1. CdFe₂O₈Sb₂Sr₂ in I4/mmm, No. 139: PBE+D3(BJ) maximum atom-resolved spin moment 2.167 μB
2. CoLi₂O₄Ti in P-1, No. 2: hybrid DFT (HSE06) maximum atom-resolved spin moment 2.560 μB
3. Pb2TiRuO6 in Pmm2, -1.6% biaxial strain in the (001) plane: DFT (r2SCAN) maximum atom-resolved spin moment 1.084 μB
4. Co₂HgY₂ in P4/mbm, No. 127: DFT (PBE) maximum atom-resolved spin moment 0.860 μB
5. Ni₂O₄Zn in I4₁/a, No. 88: hybrid DFT (HSE06) maximum atom-resolved spin moment 0.922 μB
6. BaSrMn2O6 in P-6m2, +2.4% uniaxial strain along [1-100]: DFT (PBE) (remark: not the ground state) maximum atom-resolved spin moment 2.723 μB, E_strain 2.458 meV atom⁻¹, applied uniaxial stress (σ > 0 for tension) 2.522 GPa
7. CoCs₂F₅K in P4/mbm, No. 127: PBE+U maximum atom-resolved spin moment 2.730 μB
8. B₆Ce in Pm-3m, No. 221, +1% [111] uniaxial strain, lateral dimensions fixed: DFT-LDA maximum atom-resolved spin moment 0.602 μB; vs measured: unstrained B6Ce (CaB6 type, Pm-3m): ordered moment = 0.7 μB (for Ce, 1.3 K)
9. rutile-type CoF₂: hybrid DFT (HSE06) (remark: not the ground state) maximum atom-resolved spin moment 2.798 μB; vs measured: ordered moment = 2.57 μB (rutile, powder, for Co, neutron diffraction)
10. Co₂NiP₂Rh in P-62m, No. 189: DFT (PBE) maximum atom-resolved spin moment 0.453 μB
11. Ag₄CdCr₃O₈ in R-3m, No. 166: PBE+U maximum atom-resolved spin moment 2.990 μB
12. AlF₆FeNa in Imma, No. 74: PBE+U maximum atom-resolved spin moment 3.790 μB
13. MnZnSb2O7 in C2: DFT-LDA maximum atom-resolved spin moment 4.650 μB
14. AsFeHf in Pnma, No. 62: DFT (PBE) maximum atom-resolved spin moment 0.440 μB
15. Gd2Fe17C in C2/m: PBE+U maximum atom-resolved spin moment 7.070 μB
16. Fe₃O₆Te in R-3, No. 148: PBE+U maximum atom-resolved spin moment 3.750 μB